Computed values

When HfGe (space group P21/m) is calculated with HSE, the electronic density of states near the Fermi level (within about 0.4 eV) is 0.282 states/eV per atom and the highest phonon frequency at q = 0 for the cell used in the calculation is 251.2 cm^-1.
We ran GGA-PBEsol on Sc8Zr2ZnIn (space group I4/mmm) and found that its electronic density of states near the Fermi level (within about 0.4 eV) is 1.298 states/eV per atom, its Hill-averaged shear modulus GH is 37.51 GPa, its isotropic Young's modulus in the Voigt–Reuss–Hill (VRH) scheme is 95.00 GPa, its C11 is 98.93 GPa, its C12 is 43.31 GPa and its C13 is 57.92 GPa.
When HfInN2 (space group P4/mmm) is calculated with DFT-LDA, the electronic density of states near the Fermi level (within about 0.4 eV) is 0.268 states/eV per atom and the alloy formation enthalpy from the Fm-3m parent compounds HfN and InN is 214.1 meV atom⁻¹.
When La3ZnIn2 (space group P4/mmm) is calculated with GGA-PBEsol, the electronic density of states near the Fermi level (within about 0.4 eV) is 0.844 states/eV per atom.
When NbPd2 (space group C2/m) is calculated with GGA-PBEsol, the electronic density of states near the Fermi level (within about 0.4 eV) is 0.629 states/eV per atom and the highest phonon frequency at q = 0 for the cell used in the calculation is 235.2 cm^-1.
When ZrScAg2Ga2 (space group C2/m) is calculated with r2SCAN+rVV10, the electronic density of states near the Fermi level (within about 0.4 eV) is 0.627 states/eV per atom and the alloy formation enthalpy from the P63/mmc parent compounds ScAgGa and ZrAgGa is 3.769 meV atom⁻¹.
We ran r2SCAN+SOC on Cd2TaAlB8 (space group P6/mmm) (on the lattice of Mg2TaAlB8) and found that its electronic density of states near the Fermi level (within about 0.4 eV) is 0.151 states/eV per atom.
When La3SbBiAs (space group C2/c) is calculated with optB88-vdW, the electronic density of states near the Fermi level (within about 0.4 eV) is 0.188 states/eV per atom.
We ran WC on Zr4PdPtSi4 (space group C2/m) and found that its electronic density of states near the Fermi level (within about 0.4 eV) is 0.582 states/eV per atom.
When ScPt2Zn (space group Fmmm) is calculated with HSE, the electronic density of states near the Fermi level (within about 0.4 eV) is 0.251 states/eV per atom.
When Ta3Fe3Ni3AlGa2 (space group Imm2) is calculated with HISS, the electronic density of states near the Fermi level (within about 0.4 eV) is 0.167 states/eV per atom, the spin polarization P close to the Fermi level is 57.98 % and the maximum site-projected spin moment is 1.791 μB.
When ZrTiCo2Si2 (space group Imma) is calculated with GGA-PBEsol, the electronic density of states near the Fermi level (within about 0.4 eV) is 0.739 states/eV per atom, the Hill-averaged shear modulus GH is 99.85 GPa, the isotropic Young's modulus in the Voigt–Reuss–Hill (VRH) scheme is 252.0 GPa, the highest phonon frequency at q = 0 for the cell used in the calculation is 435.8 cm^-1, the alloy formation enthalpy from the P4/nmm parent compounds ZrCoSi and TiCoSi is 23.25 meV atom⁻¹ and the VRH Poisson's ratio is 0.262.
We ran DFT-LDA on Y2GeCl2 (space group C2/m) and found that its electronic density of states near the Fermi level (within about 0.4 eV) is 0.189 states/eV per atom.
We ran N12 on Ti2WAl3 (space group P2/m) and found that its electronic density of states near the Fermi level (within about 0.4 eV) is 0.616 states/eV per atom.
When HfZr3Se6Te2 (space group P3m1) is calculated with mBEEF, the electronic density of states near the Fermi level (within about 0.4 eV) is 0.188 states/eV per atom.
We ran WC on TaWNb8 (space group P-1) and found that its electronic density of states near the Fermi level (within about 0.4 eV) is 1.251 states/eV per atom.
We ran GGA-PBEsol on La3AsP (space group C2/m) and found that its electronic density of states near the Fermi level (within about 0.4 eV) is 0.864 states/eV per atom, its highest phonon frequency at q = 0 for the cell used in the calculation is 258.4 cm^-1 and its alloy formation enthalpy from the P-3m1 parent compounds La3P2 and La3As2 is 2.561 meV atom⁻¹.
We ran vdW-DF3-opt2 on Nb5Co (space group P2/m) and found that its electronic density of states near the Fermi level (within about 0.4 eV) is 1.026 states/eV per atom.
We ran AM05 on Ca2Au2AsP (space group Cm) and found that its electronic density of states near the Fermi level (within about 0.4 eV) is 0.255 states/eV per atom and its alloy formation enthalpy from the P-6m2 parent compounds CaAuAs and CaAuP is -0.032 meV atom⁻¹.
We ran HSE on Mn3Sn (space group P4mm) (remark: doubtful) and found that its electronic density of states near the Fermi level (within about 0.4 eV) is 0.394 states/eV per atom and its maximum site-projected spin moment is 4.413 μB. Measurements on Mn3Sn (P63/mmc) find an ordered moment of 2.54 μB (single crystal, for Mn, single-crystal neutron diffraction at 300 K).
We ran HSE12s on VRh3 (space group R-3m) and found that its electronic density of states near the Fermi level (within about 0.4 eV) is 0.435 states/eV per atom.
We ran r2SCAN+SOC on ZrTi2AgIn2 (space group I4/mmm) and found that its electronic density of states near the Fermi level (within about 0.4 eV) is 0.866 states/eV per atom.
When TiSe2 (space group Pbcn) (-2.4% biaxial strain in the (001) plane, other dimensions held) is calculated with GGA-PBEsol (remark: doubtful), the electronic density of states near the Fermi level (within about 0.4 eV) is 0.385 states/eV per atom.
We ran HISS on RhCd2Zn3 (space group P4/mmm) and found that its electronic density of states near the Fermi level (within about 0.4 eV) is 0.247 states/eV per atom.